Ag2Nb2O3Se3 (R3) was studied in GGA-PBE, where its volume per atom equals 18.3 Å³/atom.

Ga3LuO6 (R3) was studied in r2SCAN meta-GGA, where its volume per atom equals 10.5 Å³/atom.

NbRu4Ti2W (Pmmm) was studied in AM05, where its volume per atom equals 14.5 Å³/atom.

Within GGA-PBE, AsGa4N2P (P3m1) is found to have a volume per atom of 16.7 Å³/atom.

Within GGA-PBEsol, KLaHfFeO6 (F-43m) is found to have a volume per atom of 11.8 Å³/atom.

As measured, RuTi (Pm-3m) has a volume of 14.42 Å³/atom (diffraction). CsCl-type RuTi was studied in GGA-PBEsol, where its volume per atom equals 14.1 Å³/atom.

In the lab, unstrained LiBO2 (P21/c) shows a volume of 9.26 Å³/atom (diffraction). LiBO2 (P21/c) (-0.75% uniaxial strain along [001]) was studied in GGA-PBEsol, where its volume per atom equals 9.2 Å³/atom.

Within GGA-PBE, C2NaO6Y (C2) is found to have a volume per atom of 12.5 Å³/atom.